## rock-salt LiBr [Fm-3m]
r2SCAN+D3 results
V/N: 19.9 Å³ per atom
lab value: volume = 20.81 Å³/atom (diffraction)

## GaPd2Zr [Fm-3m, cubic]
PET-OMat (a learned potential that was trained on PBE), at its own relaxed structure and not DFT's results
V/N: 16.9 Å³ per atom

## wolframite-type manganese molybdate [P2/c, monoclinic]
PBE+D3 results
remark: D3 may have made this false
V/N: 11.1 Å³ per atom
lab value: MnMoO4 (C2/m): volume = 14.23 Å³/atom (diffraction)

## beta-cadmium tellurite
optB88-vdW results
V/N: 15.2 Å³ per atom
lab value: volume = 14.95 Å³/atom (293 K, diffraction)

## rocksalt strontium telluride [Fm-3m, cubic]
HSE06 results
V/N: 37.5 Å³ per atom

## CdNa2S4Sn [C2, monoclinic]
r2SCAN results
V/N: 26.8 Å³ per atom

## neodymium hexaboride [Pm-3m, cubic]
LAK results
V/N: 10.2 Å³ per atom
lab value: volume = 10.05 Å³/atom (diffraction)

## dimorphite (As4S3) [Pnma]
PBE results
V/N: 34.5 Å³ per atom
lab value: volume = 26.28 Å³/atom (diffraction)

## Au2Hf [I4/mmm, tetragonal]
optB88-vdW results
V/N: 18.6 Å³ per atom

## perovskite NaO3Os
revTPSS results
V/N: 11.0 Å³ per atom

## Pr2Te4O11 [C2/c]
rVV10 results
V/N: 15.9 Å³ per atom
lab value: volume = 15.30 Å³/atom (diffraction)

## 1T-NiTe2 [P-3m1]
B3LYP results
V/N: 26.1 Å³ per atom
lab value: volume = 22.94 Å³/atom (diffraction)